We ran DFT-r2SCAN on BaCu9Ga4 in I4/mcm, tetragonal and found that its formation energy is -0.2 eV/atom.

When PbHf15O32 in Im-3m, cubic is calculated with DFT-r2SCAN, the formation energy is -3.6 eV/atom.

When Sm3SbO7 in Cmcm, orthorhombic is calculated with DFT-r2SCAN, the formation energy is -3.2 eV/atom.

When Sc4TaN5 in P6_3/mmc, hexagonal is calculated with DFT-r2SCAN, the formation energy is -2.1 eV/atom.

We ran r²SCAN+rVV10 on AlVO3 in R3c, rhombohedral and found that its formation energy is -3.0 eV/atom.

When LuCoSn in Pnma, orthorhombic is calculated with r²SCAN+rVV10, the formation energy is -0.5 eV/atom.

When Sc12Zr24C24N12F in R3, rhombohedral (no spin) is calculated with DFT-r2SCAN, the formation energy is -1.2 eV/atom.

We ran DFT-r2SCAN on 1T-tantalum carbosulfide and found that its formation energy is -1.1 eV/atom.

When LaIr2Ge2 in P4/nmm, tetragonal is calculated with DFT-r2SCAN, the formation energy is -0.9 eV/atom.

We ran r²SCAN+D4 on Ta2MoTe6 in C2/m and found that its formation energy is -0.4 eV/atom.

When LuRuB2 in Pnma, orthorhombic is calculated with DFT-PBEsol, the formation energy is -0.7 eV/atom.

We ran DFT-r2SCAN on CuHg2GaSe4 in I-4, tetragonal (no spin) and found that its formation energy is -0.4 eV/atom.

When β-zirconium nitride iodide is calculated with optB86b-vdW, the formation energy is -1.5 eV/atom.

We ran DFT-r2SCAN on Ti8CN3 in Cmmm, orthorhombic and found that its formation energy is -1.3 eV/atom.

We ran r²SCAN+rVV10 on Sc3S2 in R-3m and found that its formation energy is -1.7 eV/atom.

When Y2Ni2Cu15 in R-3m, rhombohedral is calculated with DFT-r2SCAN, the formation energy is -0.1 eV/atom.

We ran r²SCAN+U on alpha-quartz SiO2 in P3221 and found that its formation energy is -3.1 eV/atom. When it is measured, the formation enthalpy is -910.9 kJ/mol, or -3.147 eV/atom (298 K, Kubaschewski thermochemical tables).

When Ti3GeO8 in Immm, orthorhombic is calculated with DFT-HSE06, the formation energy is -2.8 eV/atom.

We ran DFT-HSE06 on magnesium metaborate in C2/c, monoclinic and found that its formation energy is -2.6 eV/atom.

When MgGaVO4 in P4_122, tetragonal is calculated with r²SCAN+U, the formation energy is -2.6 eV/atom.

When ScIn3Al8Sb12 in P1, triclinic is calculated with HSEsol, the formation energy is -0.3 eV/atom.

We ran HSE06+D3 on Ga4GeSb2Te in I-4 and found that its formation energy is -0.2 eV/atom.

We ran r²SCAN+rVV10 on Ag2HgGeSe4 in I-42m and found that its formation energy is -0.2 eV/atom.

We ran r²SCANh on Rb2Bi(IO3)5 in Aem2 and found that its formation energy is -0.7 eV/atom.